CO₂ [Pnma, orthorhombic], at 2 GPa by TPSSh → calculated energy gap 8.13 eV
Cr₂O [Pbcn, orthorhombic] by DFT (r2SCAN) → calculated energy gap 0.00 eV
ReTe₂Cl₁₂ [P1̄, triclinic], -1.2% uniaxial strain along [001] by B1WC → calculated energy gap 2.10 eV
Sn₂GeCdSe₄ [Pm, monoclinic], on the lattice of Sn2GeZnSe4 by r2SCAN0 → calculated energy gap 0.62 eV
C₁₂H₁₄Cl₂N₂O₈ [P1̄, triclinic], at 1.5 GPa by GW (G₀W₀@r2SCAN) → calculated energy gap 6.16 eV
Hf₄BC₃ [Pm3̄m, cubic], +2.4% uniaxial strain along [111] by DFT-LDA → calculated energy gap 0.00 eV
ordered GeSe₀.₅Te₀.₅, 2D sheet, +0.75% biaxial strain in its plane by DFT-LDA → calculated energy gap 0.60 eV
SnGeO3 [P-31m] by hybrid DFT (HSE06) → calculated energy gap 2.17 eV
RuHfGe [P6̄m2, hexagonal] by hybrid DFT (HSE06) → calculated energy gap 0.00 eV
cubic antiperovskite SnCa₃O, -0.75% uniaxial strain along [111] by DFT (PBEsol) (remark: doubtful) → calculated energy gap 0.00 eV
InSc₃O [Pm3̄m, cubic], +1.5% uniaxial strain along [111], other dimensions held by hybrid DFT (HSE06) → calculated energy gap 0.00 eV
ordered BaZr₀.₅Ti₀.₅N₂ [P4mm, tetragonal] by TASK → calculated energy gap 1.55 eV
GaYI₂Cl₂ [P1̄, triclinic], +1% biaxial strain in the (001) plane by DD-r2SCANH → calculated energy gap 3.46 eV
HfLa₂MgO₆ [R3̄, rhombohedral] by DFT (PBEsol) → calculated energy gap 4.41 eV
GdI₃, 2D sheet by hybrid DFT (HSE06) → calculated energy gap 2.69 eV
Pt₅Rh [P4/mmm, tetragonal], +3% biaxial strain in the (001) plane by r2SCAN-L → calculated energy gap 0.00 eV
Cu₂SrGeS₄ [P3₂21, trigonal] by HSEsol → calculated energy gap 2.48 eV; vs lab value: Cu2SrGeS4 (trigonal): band gap = 2.8 eV
NbMnSr₂O₆ [I4/m, tetragonal] by hybrid DFT (HSE06) → calculated energy gap 1.96 eV
AlTi₄N₃ [P6₃/mmc, hexagonal] by HISS → calculated energy gap 0.00 eV; vs lab value: band gap = 0 eV (a metal, no gap)
VCsCl₃ [P6₃/mmc, hexagonal] by PBEsol+SOC → calculated energy gap 0.00 eV
NaCl-type KH by HSE06@PBE → calculated energy gap 4.50 eV
FeCuC5N6O [I4mm], +0.8% biaxial strain in the (110) plane by MS1 → calculated energy gap 1.85 eV
alpha-HgS, +1.5% shear strain between [1-100] and [11-20] by HSE06+D3 → calculated energy gap 2.56 eV; vs lab value: unstrained HgS (hexagonal, P3121): band gap = 2.0 eV (300 K)
Sn2Hg2SSeTe2 [R3m] by hybrid DFT (HSE06) → calculated energy gap 0.00 eV
AlAu₂Ca [P6₃/mmc, hexagonal] by hybrid DFT (HSE06) → calculated energy gap 0.00 eV
monoclinic Cu2SiS3 [Cc], +5.4% shear strain between [100] and [010] by DD-RSH-CAM → calculated energy gap 2.99 eV; vs lab value: unstrained Cu2SiS3 (Cc): band gap = 2.56 eV (powder)
Ga4SiC4 [P63mc], on the lattice of Al4SiC4 by hybrid DFT (HSE06) → calculated energy gap 1.98 eV
Zn₄CdMgSe₆ [P3m1, trigonal], -2.25% uniaxial strain along [1-100], other dimensions held by r2SCANh → calculated energy gap 2.04 eV
LaIn₂NaP₂ [P3̄m1, trigonal], on the lattice of NaLi2LaP2 by hybrid DFT (HSE06) → calculated energy gap 0.00 eV
β-CdUO₄, +0.8% uniaxial strain along [001] by HISS → calculated energy gap 4.73 eV
Fe₆HfGe₆ [P6/mmm, hexagonal], -0.8% biaxial strain in the (10-10) plane by BLYP → calculated energy gap 0.00 eV
Ta₂PdO₆ [P4̄2₁m, tetragonal] by DFT (r2SCAN) (remark: doubtful: the gap is so narrow that the bands may be crossed or inverted) → calculated energy gap 0.12 eV